We ran HSE06 on CaGeN [P4/nmm, no. 129] and found that its ρ_calc is 4.43 g/cm^3 and its energy relative to the most stable decomposition products is 53 meV atom⁻¹.
When Cu₅Ag₃(001) surface [P4/mmm, no. 123] is calculated with RPBE (remark: relaxed again to a volume 8% larger than its try's), the E_ads of CO (RPBE) is -0.04 eV, the E_ads of COOH (RPBE) is 0.38 eV and the CO adsorption energy minus COOH adsorption energy using the RPBE functional is -0.42 eV.
We ran RPBE on BiGa₃Te₂(211) surface [I4/mmm, no. 139] (remark: perhaps lowered by a distortion) and found that its γ_surf is 0.04 J/m2.
When Ag₂BeGeSe₄ [I-4, no. 82] is calculated with the study of doping limits (r2SCAN, against HSE06's band edges), the n-type Fermi-level pinning position below the conduction band edge is 0.552 eV and the lowest Fermi level attainable by p-type doping, referenced to the VBM is 0.09 eV.
When FeNiSi [Pnma, no. 62] is calculated with r²SCAN, the E_form is -0.35 eV/atom.
We ran r²SCAN on hollandite KCr₄O₈ and found that its largest atom-resolved magnetic moment is 1.94 Bohr magnetons, its magnetic polarization J is 0.75 T, its magnitude of the spin polarisation of the Fermi-level density of states is 100 % and its energetic preference for ferromagnetism over the lowest-lying alternative ordering is 10 meV per magnetic atom. As measured, it has a saturation moment per atom of 0.68 μB.
We ran the study of a defect (r2SCAN, along one configuration coordinate) on substitutional tin on the nitrogen site in beta-Si₃N₄ and found that its FWHM of the defect emission band at 300 K is 0.63 eV and its Huang-Rhys factor of the defect is 9.8.
When TaNb₄Se₂S₂ [C2/m, no. 12] is calculated with r2SCAN+rVV10, the ρ_calc is 8.02 g/cm^3, the energy relative to the most stable decomposition products is 31 meV atom⁻¹, the energy of cohesion is 6.13 eV/atom and the electronic density of states at the Fermi level N(E_F) is 0.44 per eV per atom.
We ran r²SCAN on Sr₄NiRe₂O₁₂ [R-3m, no. 166] and found that its ρ_calc is 6.88 g/cm^3, its energy relative to the most stable decomposition products is -8 meV atom⁻¹ and its energy of cohesion is 5.67 eV/atom.
When Co on Sn's site in MgIn2SnAs4 [I-42m] is calculated with the study of a defect (r2SCAN+rVV10, along one configuration coordinate), the FWHM of the defect emission band at 300 K is 0.20 eV and the Huang-Rhys factor of the defect is 6.2.
We ran r²SCAN on HfZr₄N(001) surface [C2/c, no. 15] and found that its WF is 3.17 eV.
When cubic perovskite CsCdF3 [Pm-3m] is calculated with r²SCAN, the rigidity modulus is 28 GPa and the Young modulus is 75 GPa. In experiments on CsCdF3 (Pm-3m), the shear modulus is 28.04 GPa (cubic perovskite, 298 K, Hill average of single-crystal elastic constants, ultrasonic pulse).
We ran r²SCAN on CaTe3O8 [C2/c] and found that its mean linear thermal expansion coefficient at 300 K within the full quasi-harmonic approximation (r2SCAN) is 11.9 ×10⁻⁶ K⁻¹ and its fraction of the positive contribution to thermal expansion canceled by modes with negative Grüneisen parameters at 300 K (r2SCAN) is 5 %.
When chalcopyrite ZnSiP₂ [I-42d, no. 122] (spin polarisation off) is calculated with HSEsol, the volume is 18.7 Å3/atom.
We ran r²SCAN on CaRh₄Bi₁₂ [Im-3, no. 204] and found that its rigidity modulus is 34 GPa and its Young modulus is 90 GPa.
When the (211) surface of CuPdS2 [Pmna] is calculated with r²SCAN, the γ_surf is 0.69 J/m2.
When Mg₃RuO₆ [R3, no. 146] is calculated with r²SCAN, the rigidity modulus is 78 GPa and the Young modulus is 202 GPa.
We ran r²SCAN on PtBe16Sn8Ge7As32 [P2] and found that its total magnetic moment per atom is 0.00 Bohr magnetons per atom.
We ran r²SCAN on MnPt₂Cu₅ [Pbam, no. 55] and found that its total magnetic moment per atom is 0.00 Bohr magnetons per atom.
We ran r²SCAN on the (114) surface of CaSnSe2 [P4/mmm] (remark: perhaps lowered by a distortion) and found that its γ_surf is 0.39 J/m2.
When Dy₆RuCd₅ [Cmmm, no. 65] is calculated with r²SCAN, the compression modulus is 68 GPa.
When SbSi₄Te₅ [Immm, no. 71] is calculated with r2SCAN+rVV10, the volume is 25.3 Å3/atom.
We ran r²SCAN on La₇Os₄C₉ [C2/m, no. 12] and found that its volume is 18.3 Å3/atom.
We ran r2SCAN+rVV10 on the (0001) surface of Mn5Si3-type Zr5Si3 [P63/mcm] and found that its γ_surf is 2.09 J/m2.
We ran r²SCAN on A15 Mo₃Si(310) surface [Pm-3n, no. 223] and found that its γ_surf is 2.92 J/m2.
We ran r²SCAN on MgIrO₄(10-1) surface [P2₁/c, no. 14] and found that its WF is 6.26 eV.
We ran r²SCAN on KTlSbF₅ [Cmcm, no. 63] and found that its total magnetic moment per atom is 0.00 Bohr magnetons per atom.
When MnCoAs [Pnma, no. 62] is calculated with r²SCAN, the largest atom-resolved magnetic moment is 3.69 Bohr magnetons, the magnetic polarization J is 0.90 T, the magnitude of the spin polarisation of the Fermi-level density of states is 7 % and the energetic preference for ferromagnetism over the lowest-lying alternative ordering is 30 meV per magnetic atom.
We ran optB86b-vdW on tetradymite-type Sb₂Te₂Se and found that its calculated bandgap energy is 0.00 eV. As measured, it has a band gap of 0.34 eV (296 K, optical transmission).
We ran r²SCAN on Hf₄ZrN₄(001) surface [I4/m, no. 87] and found that its WF is 2.58 eV.
When Ag₂HgSnTeSe₃ [P1, no. 1] is calculated with HSE06+D3, the calculated direct gap E_g^dir is 0.65 eV, the calculated band gap in the presence of spin-orbit coupling is 0.53 eV, the ρ_calc is 6.64 g/cm^3 and the energy relative to the most stable decomposition products is 40 meV atom⁻¹.
We ran r²SCAN on ZrSi2-type TiGe₂(111) surface and found that its WF is 4.37 eV.